Computed values

Within PET-OMat-S (machine-learned potential), the (100) tetragonal LaPd₂GaGe surface in P4/nmm (film 6.5 angstroms in thickness) is found to have a surface formation energy of 0.97 J m-2.

Within DD-r2SCANH, monoclinic B₈C₄Se₃S in C2 is found to have a median ħω of optical transitions of 7.861 eV.

Within rev-vdW-DF2, BSe in R-3m is found to have a calculated VBM–CBM gap of 1.72 eV.

Within DFT (r2SCAN), substitutional cobalt on the rhodium site (next to 8 Hf and 6 Rh) in tetragonal Hf₄MnRh₃ in P4/mmm (1-in-12 replacement) (remark: doubtful) is found to have a cell spin magnetic moment of 1.386 μB.

Within SevenNet-l3i5 (machine-learned potential), Cr3Ir in Pm-3n is found to have an average volume per atom of 12.6 Å^3/atom. In experiments on Cr3Ir (Pm-3n), the volume is 12.85 Å³/atom (diffraction).

Substitutional phosphorus on the zinc site in orthorhombic perovskite ZnGeO₃ (1-in-8 replacement) was studied in DFT (PBEsol), where its substitution energy E_sub equals 2.60 eV.

Within r2SCAN+D3(BJ)-ATM, the (100) tetragonal VSnO₄ surface in I4₁md (film 9.8 angstroms in thickness) is found to have a magnetic moment of 0.17 μ_B/atom.

A neutral Au vacancy (next to 8 Ag and 4 Sn) in Au3Ag4Sn2 in C2/m (36-atom cell) was studied in DFT (r2SCAN), where its mean outward relaxation of the nearest neighbours around the defect equals -0.035 Å and its maximum change in position of a host atom equals 0.111 Å.

Within r2SCAN+D3(BJ), a neutral vacancy on the arsenic sublattice (site 3 of 4) in monoclinic As₈Te₃ in C2/m (33 atoms per supercell) is found to have a mean outward relaxation of the nearest neighbours around the defect of -0.011 Å and a maximum change in position of a host atom of 0.331 Å.

Substitutional magnesium on the calcium site in cubic BaSrCaFeO₆ in F-43m (1-in-4 replacement) was studied in DFT (PBEsol), where its substitution energy E_sub equals 0.69 eV.

Substitutional nitrogen on the oxygen site (next to 1 Mg and 2 Ni) in monoclinic Mg₂Ni₃O₈ in C2/m (1-in-16 replacement) was studied in r2SCAN+rVV10, where its substitution energy E_sub equals 3.43 eV.

Within DFT (r2SCAN), substitutional carbon on the phosphorus site in hexagonal V₅P₃ in P6₃/mcm (1-in-12 replacement) is found to have a unit-cell edge length a of 6.863 Å, a c-axis lattice parameter of 4.770 Å, an average nearest-neighbor distance at the 11-coordinate dopant site of 2.452 Å and a ΔV/V (per-atom volumes) of -1.796 %.

Within DFT (r2SCAN), Cd2SnO4 in C2/m is found to have an electron effective mass of 0.20 m₀. When Cd2SnO4 (phase not stated) is measured, the electron mass is 0.36 m_e (film, 7e+20 carriers per cm³, 298 K, degenerate n-type, sputtered, from real permittivity, optical Drude analysis).

A neutral vacancy on the cadmium sublattice (site 4 of 5) in trigonal Cd₅HgS₄Se₂ in P3m1 (36 atoms per supercell) was studied in DFT (PBEsol) (remark: doubtful: the moment doesn't fit the electron count, so bands are partly filled on this k-mesh), where its cell spin magnetic moment equals 1.262 μB and its largest local spin magnetic moment μ_spin equals 0.159 μB.

Neutral antisite silver on the gold sublattice (site 4 of 4) in triclinic PdAu₇Ag₄ in P-1 (24-atom cell, μi = μi(pure element)) was studied in PET-OMAD-S (machine-learned potential), where its formation energy equals -0.02 eV.

the (110) tetragonal MgHf₂Ir₃ surface in P4/mmm (film 8.9 angstroms in thickness) was studied in DFT (r2SCAN), where its surface formation energy equals 1.94 J m-2.